Computed values

LaYCr2O6 (R3), at 7.5 GPa by PET-OMat-S (machine-learned potential) → volume per atom 11.4 A^3/atom
Fe3Pt2 (P4/mmm), no spin by PBEsol → volume per atom 12.0 A^3/atom
monoclinic Al3PAs2 (Cc) by PET-OMAD-S (machine-learned potential) → volume per atom 22.0 A^3/atom
cubic sodium hexafluorophosphate (Fm-3m) by PET-OMAD-S (machine-learned potential) → volume per atom 15.2 A^3/atom; vs experiment: volume 13.79 Å³/atom (diffraction)
orthorhombic Ni3AgCu2Sn2 (Cmmm), +1.6% biaxial strain in the (100) plane by PBE → volume per atom 14.6 A^3/atom
orthorhombic ScPb2TaO6 (Amm2), -2% biaxial strain in the (001) plane by PET-OMat-S (machine-learned potential) → volume per atom 13.9 A^3/atom
Y3Al5N8 (Cm) by PET-OMat-S (machine-learned potential) → volume per atom 13.3 A^3/atom
orthorhombic SnSi2Ge3 (Imm2) by GFN1-xTB (tight binding) → volume per atom 24.4 A^3/atom
orthorhombic Ag3Cd (Pnnm) by PBE → volume per atom 18.8 A^3/atom
cubic Sn3PbTe4 (Pm-3m) by PBEsol → volume per atom 33.0 A^3/atom
simple cubic elemental selenium (Pm-3m), at 4.5 GPa by PBE+D3(BJ) → volume per atom 20.6 A^3/atom; vs experiment: Se (P21/c) at ambient pressure: volume 30.28 Å³/atom (diffraction)
Cs2BiPO4 (C2) by PET-OMat-S+D3(BJ) (machine-learned potential) → volume per atom 22.6 A^3/atom
trigonal MgZnO2 (P3m1), at 6 GPa by PBEsol → volume per atom 11.4 A^3/atom
Pt4GeSi3 (P21/m), at 10 GPa by PBE → volume per atom 14.4 A^3/atom
rhombohedral Cd3Zn2Se5 (R3m), +1% biaxial strain in the (11-20) plane by PBEsol → volume per atom 26.1 A^3/atom
trigonal Ge2Ga2Se5 (P-3m1), at 2 GPa by LDA → volume per atom 20.0 A^3/atom
C15 CaAl2 (Fd-3m) by PET-OMat-S (machine-learned potential) → volume per atom 21.5 A^3/atom; vs experiment: volume 21.49 Å³/atom (diffraction)
TiVO4 (Pmn21) by CHGNet 0.3.0 (machine-learned potential) → volume per atom 11.7 A^3/atom
KAu5 (P6/mmm) by PBEsol → volume per atom 20.8 A^3/atom; vs experiment: volume 20.75 Å³/atom (diffraction)
trigonal Ru2Ir5Co5 (P3m1), +2% biaxial strain in the (10-10) plane by PET-OMat-S (machine-learned potential) → volume per atom 13.4 A^3/atom
AgO2 (Fd-3m) by vdW-DF2 → volume per atom 16.9 A^3/atom
hexagonal calcium selenate (P6222) by LDA → volume per atom 15.8 A^3/atom
In7N2P3As2 (Cm) by SevenNet-0 (machine-learned potential) → volume per atom 23.7 A^3/atom
monoclinic Ba4EuAl2Si7 (C2/m) by PBE+U → volume per atom 27.2 A^3/atom
monoclinic In4GaAsSb4 (Cm) by r2SCAN → volume per atom 32.5 A^3/atom
orthorhombic Ta3NbO10 (Amm2) by CHGNet 0.3.0 (machine-learned potential) → volume per atom 18.0 A^3/atom
cubic Mg3SnO4 (Pm-3m) by LAK → volume per atom 11.9 A^3/atom
tetragonal GdBi2O4I (P4/mmm) by PBEsol → volume per atom 18.2 A^3/atom; vs experiment: volume 18.45 Å³/atom (diffraction)
rhombohedral Mg3ZnO4 (R-3m), -2.25% biaxial strain in the (10-10) plane by PET-OMat-S+D3(BJ) (machine-learned potential) → volume per atom 9.2 A^3/atom
rhombohedral Co8GeSi7 (R3) by SevenNet-l3i5 (machine-learned potential) → volume per atom 11.1 A^3/atom
orthorhombic BiP3Se2Te4 (Imm2) by PET-OMAD-S (machine-learned potential) → volume per atom 24.3 A^3/atom
WC-type NbN (P-6m2), -1% biaxial strain in the (0001) plane by PET-MAD-S 1.6 (machine-learned potential) → volume per atom 10.8 A^3/atom; vs experiment: unstrained NbN (P-6m2): volume 10.44 Å³/atom (diffraction)